Computed values

formula & space group & theory & volume [A^3/atom] & measured \\
\hline
Rh$_{2}$MgBa$_{2}$ & Immm & r²SCAN & 25.9 & - \\
BeK$_{2}$F$_{4}$ & Pnma & r²SCAN & 14.3 & volume 14.41 Å³/atom (diffraction) \\
V12Sn3P & Pmmm & r²SCAN & 14.6 & - \\
Al$_{3}$Cu$_{2}$La$_{3}$ & Cmcm & r²SCAN & 23.0 & - \\